{"compound": "beta-GaSe", "space_group": "P63/mmc", "system": "-1.5% uniaxial strain along [1-100]", "method": "HSE06+D3", "mean atomic volume [Å3/atom]": 24.9, "experiment": "unstrained GaSe (P63/mmc): volume 24.24 Å³/atom (diffraction)"}